First-principles data

Q: What does r2SCAN meta-GGA give for Li$_{2}$BiSbTe$_{4}$ in P2/m?
A: The ρ is 6.056 g cm⁻³, the ⟨d$_{NN}$⟩ is 3.055 Å, the lattice parameter a is 7.540 Å, the b lattice parameter is 4.364 Å, the c lattice constant is 7.557 Å and the lattice parameter β (conventional cell) is 109.5 °.

Q: What does GGA-PBEsol give for GeSiCSn in Cc (at 5 GPa)?
A: The volume is 17.0 Å^3/atom.

Task: estimate the PET-OMAD-S+D3(BJ) (machine-learned potential) result for Mg$_{2}$CdZnTe$_{4}$ in Amm2 (remark: without LO-TO splitting).
Answer: ω$_{max}$(Γ) 275 cm⁻¹

Task: estimate the r2SCAN meta-GGA result for Zr$_{2}$WN$_{3}$ in P$\bar{3}$m1.
Answer: ρ 9.981 g cm⁻³, ⟨d$_{NN}$⟩ 2.231 Å, lattice parameter a 3.203 Å, c lattice constant 7.647 Å and mean bond length between the W site and its 6 nearest neighbours 2.189 Å

Task: estimate the HSEsol result for ScCuIn in P6$_{3}$/mmc.
Answer: B$_{0}$ 91 GPa

Task: estimate the optPBE-vdW result for Sc2In2C in R-3m.
Answer: volume 20.6 Å^3/atom

Q: What does HSE12 give for VMoSi$_{4}$ in C2/m?
A: The volume is 12.8 Å^3/atom.

Task: estimate the r2SCAN meta-GGA result for InAl$_{2}$NAs$_{2}$ in Imm2 (under biaxial strain of -1.5% in the (100) plane).
Answer: volume 19.3 Å^3/atom

Task: estimate the HSE06 hybrid DFT result for Ta2W3Mo2 in R-3m.
Answer: calculated E$_{gap}$ 0.00 eV

Task: estimate the optB88-vdW result for SrPdSb in P6$_{3}$/mmc.
Answer: density of states within about 0.2 eV of the Fermi energy 0.877 states/eV per atom

Q: What does r2SCAN meta-GGA give for CdHfAs$_{2}$ in R$\bar{3}$m?
A: The lowest zone-center optical phonon frequency (negative if imaginary) is 58.12 cm⁻¹.

Q: What does v2-sregTM give for dinickel boride in I4/mcm (under biaxial strain of -1% in the (001) plane)?
A: The density of states within about 0.2 eV of the Fermi energy is 0.581 states/eV per atom.

Q: What does BLYP+D3 give for Mg2CdZnO4 in Cm?
A: The formation energy is -2.19 eV per atom.

Task: estimate the HSE06 hybrid DFT result for Ba$_{2}$H$_{3}$Br in P$\bar{3}$m1 ([11$\bar{2}$0]–[1$\bar{1}$00] shear strain: +3%).
Answer: calculated min. direct gap 3.426 eV

Task: estimate the GGA-PBEsol result for BiSeO in I4/mmm.
Answer: G$_{H}$ 19.40 GPa, VRH-averaged elastic modulus E 53.75 GPa, single-crystal elastic constant C11 132.4 GPa, single-crystal elastic constant C12 78.79 GPa and single-crystal elastic constant C13 43.71 GPa

Q: What does r2SCAN+D3(BJ) give for InGaBr6 in C2?
A: The volume is 29.6 Å^3/atom.

Q: What does DFT-LDA give for Ba2YTaO6 in C2/m (remark: doubtful)?
A: The directionally averaged hole effective mass (harmonic mean) is 1.792 m_e.

Task: estimate the HSE06 hybrid DFT result for full-Heusler TaFe$_{2}$Al (at p = 16 GPa).
Answer: calculated min. direct gap 1.737 eV

Task: estimate the TM result for Sr$_{2}$AuP in Fm$\bar{3}$m.
Answer: formation energy -0.85 eV per atom

Task: estimate the r2SCAN meta-GGA result for Zn3STe2 in P-3m1.
Answer: volume 21.0 Å^3/atom

Task: estimate the PET-MAD-S 1.6 (machine-learned potential) result for GaB$_{2}$NSb$_{2}$ in P3m1.
Answer: single-crystal elastic constant C44 55.51 GPa, Poisson's ratio from the Hill-averaged bulk and shear moduli 0.221, polycrystalline longitudinal sound velocity 5.740 km/s, transverse wave speed c$_{T}$ in a polycrystalline solid 3.435 km/s and θ$_{D}$ from the mean sound velocity 446.9 K

Task: estimate the GGA-PBEsol result for Li$_{2}$HgBr$_{4}$ in I$\bar{4}$2m (at p = 0.5 GPa).
Answer: lowest zone-center optical phonon frequency (negative if imaginary) 42.99 cm⁻¹, average electronic part of the relative permittivity 3.755, polarization-averaged long-wavelength refractive index 1.938 and linear birefringence (e-ray index minus o-ray index) -0.009

Task: estimate the r2SCAN meta-GGA result for ZnAl2Se4 in I-42m.
Answer: volume 24.0 Å^3/atom
In the lab, ZnAl2Se4 (I-4) shows a volume of 23.58 Å³/atom (diffraction).

Q: What does r2SCAN meta-GGA give for ScPtPdIn in F-43m (-2.4% biaxial strain in the (111) plane)?
A: The volume is 17.0 Å^3/atom.

Q: What does optB88-vdW give for gallium antimonide in Pa$\bar{3}$ (remark: doubtful: it includes the strain energy of another functional's geometry)?
A: The formation energy is -0.05 eV per atom.
Experimentally, GaSb (F-43m) has a formation enthalpy of -41.9 kJ/mol, or -0.217 eV per atom.

Task: estimate the GGA-PBEsol result for SrLaIr$_{4}$Ge$_{4}$ in Cmmm.
Answer: volume 18.4 Å^3/atom

Q: What does r2SCAN meta-GGA give for NaSc2NbO6 in R3, no. 146?
A: The formation energy is -3.26 eV per atom.

Task: estimate the HSE06 hybrid DFT result for TiRhCuPb in F$\bar{4}$3m (remark: without LO-TO splitting).
Answer: ω$_{max}$(Γ) 196 cm⁻¹

Task: estimate the r2SCAN+rVV10 result for TaPd in P4/nmm (under biaxial strain of -1.5% in the (001) plane).
Answer: density of states within about 0.2 eV of the Fermi energy 0.492 states/eV per atom, strain-induced change in total energy 7.311 meV/atom and average of the two in-plane principal stresses (tension taken as positive) -4.521 GPa

Task: estimate the optPBE-vdW result for tetradymite-type Sb$_{2}$SeTe$_{2}$ (remark: without LO-TO splitting).
Answer: ω$_{max}$(Γ) 173 cm⁻¹
In experiments on it, the highest zone-centre phonon is 168 cm⁻¹ (rhombohedral tetradymite-type, 300 K, polarised micro-Raman).

Task: estimate the PET-OMat-S (machine-learned potential) result for dicobalt carbide in Pnnm (under biaxial strain of -1.5% in the (001) plane).
Answer: lowest zone-center optical phonon frequency (negative if imaginary) 139.1 cm⁻¹

Q: What does MACE-MPA-0 (machine-learned potential) give for Ru7Co in Fm-3m?
A: The polycrystalline longitudinal sound velocity is 6.877 km/s, the transverse wave speed c$_{T}$ in a polycrystalline solid is 4.027 km/s and the θ$_{D}$ from the mean sound velocity is 556.5 K.